{"compound": "delta-MoN", "space_group": "P6₃mc", "method": "DFT (LDA)", "atomic volume [Å3/atom]": 9.7, "experimental value": "volume 10.01 Å³/atom (diffraction)"}